C2H4N4O3S (P21/c): calculated and measured properties

Volume
- calculated, r²SCAN+rVV10: 10.24 Å³/atom
- lab: 10.69 Å³/atom (120 K, diffraction)